{"formula": "monoclinic Cu5In3O4", "sg": "P2", "xc": "PBE", "computed electronic band gap [eV]": 0.00}
{"formula": "monoclinic ordered In0.75Al0.25N", "sg": "Pm", "case": "uniaxially strained by +2% along [100], zero transverse strain", "xc": "mBJ", "directional harmonic mean hole mass ⟨1/mh*⟩⁻¹ [m_0]": 0.450}
{"formula": "rhombohedral C3Si2", "sg": "R3m", "xc": "GFN1-xTB (tight binding)", "computed min. direct gap [eV]": 1.055}
{"formula": "LuFe4P12", "sg": "Im-3", "xc": "RPBE", "remark": "doubtful: it includes the strain energy of another functional's geometry", "formation enthalpy [eV per atom]": -0.46}
{"formula": "tetragonal Ca2Cl2O2Pd", "sg": "I4/mmm", "xc": "SevenNet-0 (machine-learned potential)", "arithmetic mean of the Voigt and Reuss shear moduli [GPa]": 16.18, "polycrystalline Young's modulus (Hill) [GPa]": 44.84, "C11 [GPa]": 139.3, "C12 [GPa]": 69.53, "C13 [GPa]": 37.84, "C33 [GPa]": 69.81}
{"formula": "monoclinic rhodium monosilicide (RhSi)", "sg": "P21/c", "case": "biaxially strained by -1.5% in the (100) plane", "xc": "PBEsol", "remark": "doubtful", "density of states N(E) averaged over approximately EF ± 0.2 eV [states/eV per atom]": 0.074}
{"formula": "Ti2CrN3", "sg": "P-3m1", "case": "+6.75% shear strain between [1-100] and [0001]", "xc": "r2SCAN", "density of states N(E) averaged over approximately EF ± 0.2 eV [states/eV per atom]": 0.369, "near-EF spin polarization [%]": 3.18, "maximum spin magnetic moment on a single atom [μ_B]": 2.672, "energy difference ΔE with respect to the unstrained lattice [meV per atom]": 25.52, "stress in shear [GPa]": 12.83}
{"formula": "hexagonal Cl3FeRb", "sg": "P63/mmc", "case": "biaxially strained by -2% in the (0001) plane", "lab value": "unstrained Cl3FeRb (P63/mmc): ordered moment = 2 μB (for Fe, 1.6 K, neutron powder diffraction)", "xc": "LDA", "density of states N(E) averaged over approximately EF ± 0.2 eV [states/eV per atom]": 1.152, "near-EF spin polarization [%]": -100, "maximum spin magnetic moment on a single atom [μ_B]": 3.407}
{"formula": "monoclinic F6K2MgSn", "sg": "C2/m", "xc": "PBE", "V/N [Å³/atom]": 16.2}
{"formula": "tetragonal CaGa2", "sg": "I41/amd", "lab value": "CaGa2 (P63/mmc): formation enthalpy = -116 kJ/mol, or -0.402 eV per atom (give or take 0.05, at 298 K, by liquid-gallium solution calorimetry)", "xc": "r2SCAN", "remark": "doubtful: it includes the strain energy of another functional's geometry", "formation enthalpy [eV per atom]": -0.54}
{"formula": "hexagonal MgNa2Sn", "sg": "P63/mmc", "case": "uniaxially strained by +1% along [0001]", "xc": "PBEsol", "lowest zone-centre optic mode frequency (negative when imaginary) [cm^-1]": 47.79}
{"formula": "Ni", "sg": "Fm-3m", "lab value": "shear modulus = 80 GPa, Young's modulus = 206 GPa (293 K), C11 = 247 GPa (fcc, 300 K)", "xc": "PBEsol", "density of states N(E) averaged over approximately EF ± 0.2 eV [states/eV per atom]": 1.608, "mean carrier speed at the Fermi energy [10⁵ m/s]": 2.961, "near-EF spin polarization [%]": -79.13, "arithmetic mean of the Voigt and Reuss shear moduli [GPa]": 110.1, "polycrystalline Young's modulus (Hill) [GPa]": 285.8, "C11 [GPa]": 325.8}
{"formula": "trigonal GeSiTa", "sg": "P3212", "xc": "PET-OMat-S (machine-learned potential)", "formation enthalpy [eV per atom]": -0.32}
{"formula": "wurtzite gallium monophosphide", "sg": "P63mc", "case": "biaxially strained by -0.75% in the (0001) plane", "lab value": "GaP (F-43m): electron mass = 0.25 m_e (n-type, cyclotron mass, B along [100], pulsed-field cyclotron resonance)", "xc": "r2SCAN", "electron effective mass [m_0]": 0.31}
{"formula": "orthorhombic ordered Sn0.5Ge0.5", "sg": "Pmm2", "xc": "PBE", "maximum distance from Sn to its first-shell neighbors [Å]": 2.820}
{"formula": "zinc-blende Si0.5Ge0.5", "sg": "F-43m", "case": "uniaxially strained by +1% along [111]", "xc": "optB86b-vdW", "V/N [Å³/atom]": 21.7}